DFT results

| Formula | Space group | Case | experiment | Functional | Remark | Result |
|---|---|---|---|---|---|---|
| Fe3CuNi2Ge2 | Fmmm | - | - | DFT-r2SCAN | - | density of states within about 0.2 eV of the Fermi level 0.559 states/eV per atom; spin polarisation near the Fermi level -13.54 %; largest spin moment on one atom 2.768 μB |
| YAlGa | P-6m2 | - | - | r2SCAN+D3(BJ)-ATM | - | density of states within about 0.2 eV of the Fermi level 0.352 states/eV per atom; mean Fermi velocity 6.860 10⁵ m/s; Drude plasma energy (mean over directions) 4.798 eV; Drude plasma energy (in the basal plane) 4.316 eV; Drude plasma energy (along c) 5.641 eV; resistivity times mean free path, ρλ (mean over directions) 15.80 10⁻¹⁶ Ω m² |
| Sc2AuCu | Fm-3m | - | - | SCAN | - | density of states within about 0.2 eV of the Fermi level 0.578 states/eV per atom; mean Fermi velocity 5.135 10⁵ m/s |
| Cu4Ag4Ge | I4/mmm | - | - | MS-B86bl | doubtful | density of states within about 0.2 eV of the Fermi level 0.257 states/eV per atom |
| L10 CoPt | P4/mmm | +1.2% uniaxial strain along [110] | CoPt (P4/mmm): ordered moment 1.7 μB (for Co, on a powder) | LAK | - | density of states within about 0.2 eV of the Fermi level 0.761 states/eV per atom; mean Fermi velocity 4.596 10⁵ m/s; spin polarisation near the Fermi level -64.02 %; largest spin moment on one atom 2.290 μB; energy relative to the unstrained cell -0.958 meV/atom; uniaxial stress, positive in tension -0.663 GPa |
| Ti3C | R-3c | - | - | PBEsol+U | - | density of states within about 0.2 eV of the Fermi level 0.603 states/eV per atom |
| La2TiNbGe2 | P-4m2 | +2% biaxial strain in the (001) plane | - | AM05 | - | density of states within about 0.2 eV of the Fermi level 1.058 states/eV per atom; energy relative to the unstrained cell 5.950 meV/atom; mean in-plane stress, positive in tension 1.991 GPa |
| La2Pt2Zn | Immm | - | - | MS-B86bl | - | density of states within about 0.2 eV of the Fermi level 0.657 states/eV per atom |
| alpha-ThSi2-type LaGe2 | I41/amd | - | - | TPSS | - | density of states within about 0.2 eV of the Fermi level 0.365 states/eV per atom |
| Zr2PdBi3 | P-4m2 | - | - | DFT-PBEsol | - | density of states within about 0.2 eV of the Fermi level 0.615 states/eV per atom; shear modulus (Hill average) 29.59 GPa; Young's modulus (Hill average) 80.59 GPa; elastic constant C11 126.8 GPa; elastic constant C12 101.2 GPa; elastic constant C13 66.64 GPa |
| TiPtCu4 | F-43m | +4.5% shear strain between [110] and [001] | - | SG4 | - | density of states within about 0.2 eV of the Fermi level 0.379 states/eV per atom; energy relative to the unstrained cell 5.811 meV/atom; shear stress 3.466 GPa |
| YTiIr2Al | I-4m2 | - | - | optB88-vdW | - | density of states within about 0.2 eV of the Fermi level 0.768 states/eV per atom |
| BaPt2Ni | R-3m | on the lattice of BaIr2Ni | - | DFT-r2SCAN | - | density of states within about 0.2 eV of the Fermi level 0.745 states/eV per atom; mean Fermi velocity 4.874 10⁵ m/s; Drude plasma energy (mean over directions) 5.295 eV; Drude plasma energy (in the basal plane) 6.350 eV; Drude plasma energy (along c) 1.864 eV; resistivity times mean free path, ρλ (mean over directions) 10.59 10⁻¹⁶ Ω m² |
| PtCuAg2 | P4mm | - | - | PBEsol+SOC | - | density of states within about 0.2 eV of the Fermi level 0.427 states/eV per atom; mean Fermi velocity 6.702 10⁵ m/s |
| ZnPd2Cu | Fm-3m | on the lattice of MgPd2Cu | - | DFT (LDA) | - | density of states within about 0.2 eV of the Fermi level 0.173 states/eV per atom; mean Fermi velocity 9.563 10⁵ m/s |
| RuRh2 | Immm | - | - | DFT-HSE06 | - | density of states within about 0.2 eV of the Fermi level 0.669 states/eV per atom; mean Fermi velocity 6.417 10⁵ m/s |